## In5PAs4 [I-4m2], (100) surface, 8.7 Å film
r²SCAN results
electron affinity (EA): 4.1 eV

## pyrite-type magnesium ditelluride
GGA-PBE results
lattice parameter along the a axis: 7.105 angstrom
density ρ: 5.175 g cm⁻³
mean NN distance: 2.852 angstrom
min. internuclear distance: 2.790 angstrom
lab value: a = 7.025 Å (diffraction)

## face-centered cubic magnesium (311) surface, 6.8 Å film
r²SCAN results
E<sub>surf</sub>: 0.8 J/m2
lab value: Mg (P63/mmc): mean surface energy 0.79 J/m²

## HfSeTe [P3m1], atomically thin sheet, 2 layers
PBE+D3(BJ) results
remark: doubtful
workfunction: 4.7 eV

## CdI2-type hafnium disulfide, atomically thin sheet, 1 layer
HSE06@PBE results
IP: 6.9 eV

## Ge<sub>3</sub>Si<sub>3</sub>N<sub>8</sub> [R3], aluminum atom occupying a germanium lattice site (Al<sub>Ge</sub>), 1 in 6
GGA-PBE results
substitution energy: -1.4 eV

## fcc copper (111) surface, 10.3 Å film
GGA-PBEsol results
workfunction: 5.0 eV
lab value: work function 4.9 eV (fcc, (111) face, STM local work function spectroscopy)

## LaTe3, sheet
r²SCAN results
N(E) within ~0.4 eV of E<sub>F</sub>: 0.655 states/eV per atom

## Lu<sub>2</sub>AlGaB<sub>8</sub> [Amm2]
GGA-PBEsol results
speed of sound (shear waves, polycrystal): 4.144 km s⁻¹
Θ<sub>D</sub> (elastic): 637.7 K

## t-zirconia (100) surface, 5.4 Å film
GGA-PBE results
mean NN distance: 2.057 angstrom
film thickness t from the outermost nuclear positions: 3.991 angstrom
min. internuclear distance: 2.017 angstrom

## MgZn3O4 [Amm2], (010) surface, 7.8 Å film
GGA-PBEsol results
electron affinity (EA): 5.9 eV

## Na<sub>3</sub>CuO<sub>2</sub> [Ibam], neutral sodium vacancy defect (Vac<sub>Na</sub>) (11-fold site), 24-atom cell
GGA-PBEsol results
net spin magnetic moment per cell: 1 Bohr magnetons
largest atomic spin magnetic moment: 0.265 Bohr magnetons

## wurtzite gallium arsenide (11-20) surface, 6.1 Å film
HSE06@PBE results
IP: 5.7 eV
lab value: GaAs (F-43m): ionisation energy 5.4 eV

## SnSi<sub>3</sub>C<sub>2</sub>Ge<sub>2</sub> (11-20) surface [P3m1], 5.5 Å film
GGA-PBE results
E<sub>surf</sub>: 0.8 J/m2

## ScInGaN3 [Imm2], neutral N interstitial, under -2.4% of biaxial strain in the (001) plane ({001} on the underlying tetragonal axes), 30-atom cell, from the pure elements
SevenNet-l3i5+D3(BJ) (machine-learned potential) results
remark: doubtful
defect formation energy: 1.4 eV

## CdSe<sub>2</sub>O<sub>5</sub> (001) surface [C2/c], 7.8 Å film
GGA-PBEsol results
electron affinity (EA): 3.5 eV

## MgZnSe<sub>2</sub> [R3m]
vdW-DF-cx+U results
conduction-band effective mass: 0.14 m_e

## Cd<sub>2</sub>HgZnTe<sub>4</sub> [C2]
GGA-PBE results
lattice parameter along the a axis: 9.219 angstrom
lattice parameter b: 13.01 angstrom
cell parameter along the c axis: 6.520 angstrom
density ρ: 6.012 g cm⁻³
mean NN distance: 2.756 angstrom
average nearest-neighbor distance around Cd (CN = 4): 2.866 angstrom

## C2/c ferrous metasilicate clinopyroxene (001) surface, 7.5 Å film
PBE0 results
electron affinity (EA): 4.0 eV

## FeCoO<sub>2</sub> (110) surface [P4/mmm], 8.5 Å film
revPBE results
remark: not the ground state; doubtful: it includes the strain energy of another functional's geometry
E<sub>surf</sub>: 0.3 J/m2

## α′-Ag<sub>3</sub>In (111) surface [Pm-3m], 4.9 Å film
GGA-PBE results
E<sub>surf</sub>: 0.5 J/m2

## TaS<sub>2</sub> (tantalum disulfide), niobium atom occupying a tantalum lattice site (Nb<sub>Ta</sub>) in a sheet, 14.3% Nb
RPBE results
N(E) within ~0.4 eV of E<sub>F</sub>: 0.440 states/eV per atom

## beta-tin nitride [P6<sub>3</sub>/m], carbon atom occupying a nitrogen lattice site (C<sub>N</sub>) (site 2 of 2), 1 in 16
HSE06@PBE results
theoretical largest gap near E<sub>F</sub>: 1.358 eV
theoretical HOMO-LUMO gap: 1.358 eV
net spin magnetic moment per cell: 1 Bohr magnetons
largest atomic spin magnetic moment: 0.244 Bohr magnetons
lab value: undoped Sn3N4 (γ, spinel, Fd-3m): band gap 1.55 eV

## Mg5S4Te [I-4m2], (100) surface, 4.1 Å film
r2SCAN+rVV10 results
electron affinity (EA): 3.0 eV

## Zr<sub>2</sub>Si (dizirconium silicide) [I4/mcm], (101) slab, 8.2 Å film
RPBE results
remark: doubtful: it includes the strain energy of another functional's geometry
E<sub>surf</sub>: 1.9 J/m2

## MnP-type PdSi [Pnma], (001) surface, 12.1 Å film
GGA-PBE results
remark: doubtful: it includes the strain energy of another functional's geometry
E<sub>surf</sub>: 1.6 J/m2

## 6H-cadmium iodide [P-3m1], atomically thin sheet, 2 layers
PBE+D3(BJ) results
theoretical minimum direct band gap: 2.514 eV
lab value: CdI2 (P63mc): smallest direct gap 3.8 eV (at an unstated temperature, by optical reflectivity, on a single crystal)

## MnNiTi₂O₆ [#146]
PBEsol+U results
remark: not the ground state
volume: 10 A^3/atom

## YSc<sub>4</sub>N<sub>5</sub> [R-3m], carbon atom occupying a nitrogen lattice site (C<sub>N</sub>) (site 1 of 3), 1 in 15
GGA-PBEsol results
lattice parameter along the a axis: 3.222 angstrom
cell parameter along the c axis: 39.62 angstrom
avg. dopant–NN distance (6 neighbors): 2.341 angstrom
per-atom volume change ΔV/V<sub>0</sub>: 0.821 %

## orthorhombic magnesium silicon nitride (100) surface, 10.6 Å film
HSE06@PBE results
theoretical energy gap: 3.4 eV
lab value: bulk MgSiN2 (Pna21): band gap 5.6 eV (X-ray emission and absorption)

## rutile titanium dioxide (110) surface [P4<sub>2</sub>/mnm], 9.6 Å film
PW91 results
theoretical minimum direct band gap: 1.455 eV
lab value: bulk TiO2 (rutile, P42/mnm): smallest direct gap 3.2 eV

## wurtzite tin carbide (10-10) surface, 6.1 Å film, hydrogen-capped
GGA-PBEsol results
z<sub>max</sub> − z<sub>min</sub> of the non-H nuclei in the slab: 4.086 angstrom
shortest distance between non-H atoms: 2.157 angstrom